ordered W0.5Mo0.5Ge0.5Si1.5 in Amm2, #38 by PET-MAD-S 1.6 (machine-learned potential) -> volume 13.7 Å³/atom
As1 S1 Zn1 (010) in Pnma, #62, 3.7 Å thick layer by DFT-PBEsol -> surface energy 0.32 J/m2
Be5 O4 S1 in R3m, #160, V_O⁰ center (site 3 of 4), supercell size: 40 atoms, reference: pure elements by DFT (LDA) (remark: doubtful: it includes the strain energy of another functional's geometry) -> defect formation energy 8.08 eV
N-phase NaNbO3 (11-20), 5.4 Å thick layer by DFT (LDA) -> mean distance to the nearest neighbour 1.952 Å, distance between the film's outermost nuclei 4.120 Å, shortest distance between two atoms 1.776 Å
Co, (0001) slab, thickness ≈ 10 Å, Cu substituted for the outermost Co by DFT-PBEsol -> net moment 0.99 μB/atom
Mn1 O2, (100) slab, thickness ≈ 9 Å, Se substituted for the outermost O by DFT-PBEsol -> work function 5.31 eV
BaSn3 in P63/mmc, (0001) surface, 5.4 Å film by DFT-PBEsol -> work function 2.98 eV
Ag1 Br2 K1 (10-10) in P-3m1, #164, 14.7 Å thick layer by DFT-PBE (remark: doubtful: it includes the strain energy of another functional's geometry) -> surface energy 0.08 J/m2
HfTi3N4 in R-3m, O substituting for N (next to 3 Hf and 3 Ti), 1 in 16 by DFT-r2SCAN -> lattice constant a 3.061 Å, lattice constant c 29.81 Å, mean distance from the doped site to its 6 nearest neighbours 2.259 Å, change in volume per atom 0.191 %
Ba1 C1 O3 in C2/m, #12, B_C center, 16.7% B-doped by PBE0@PBE (remark: doubtful) -> net spin moment of the cell 0.985 μB, largest spin moment on one atom 0.174 μB
Al1 Ga2 In3 S3 Se3, 2D form by vdW-DF (remark: doubtful) -> ionization energy 5.50 eV
In2SbI in P63mc, sheet, 2 layers by DFT-r2SCAN -> theoretical smallest direct gap 0.895 eV
Pt3 S1 Se5 in P3m1, #156 by GFN1-xTB (tight binding) -> density of states within about 0.4 eV of the Fermi level 0.324 states/eV per atom
lonsdaleite (C) in P63/mmc, (0001) surface, 12.5 Å film, hydrogen-capped by DFT-PBEsol -> electron affinity 0.75 eV
Ba1 S1 Se1 (010) in Cc, #9, 7.2 Å thick layer by HSE06@PBE -> ionization energy 4.35 eV
Co4AgPd3 in R-3m by DFT-PBEsol -> density of states within about 0.4 eV of the Fermi level 1.189 states/eV per atom, spin polarisation near the Fermi level -73.51 %, largest spin moment on one atom 1.823 μB, energy of mixing from CoAg and CoPd in the R-3m structure 14.56 meV/atom
NaLiPt4 in F-43m, neutral Na vacancy, 24-atom cell, from the pure elements by MACE-MPA-0 (machine-learned potential) -> defect formation energy 1.99 eV
2H-AlP (11-20), 13.5 Å thick layer by HSE06@PBE -> ionization energy 6.19 eV
Ga3AsSb2 in Imm2, (010) surface, 19.0 Å film by DFT-PBEsol -> electron affinity 4.27 eV
Al2 Ni1 Rh1 in P4/mmm, #123 by DFT-PBEsol -> volume 12.5 Å³/atom
Al1 As1 Ga2 Sb2 in Imm2, #44, V_Ga⁰ center (next to 2 As and 2 Sb), supercell size: 30 atoms, reference: pure elements by PW91 (remark: doubtful: it includes the strain energy of another functional's geometry) -> defect formation energy 1.95 eV
In1 Te1 in P6_3/mmc, #194 by DFT (LDA) -> volume 34.0 Å³/atom; vs experiment: In1 Te1 (Fm-3m): volume 29.22 Å³/atom (diffraction)
Al, (0001) slab, slab thickness of about 7 Å by BLYP -> work function 3.41 eV
FeB4 in Pnnm, (010) surface, 7.9 Å film by DFT-PBE (remark: doubtful) -> work function 5.76 eV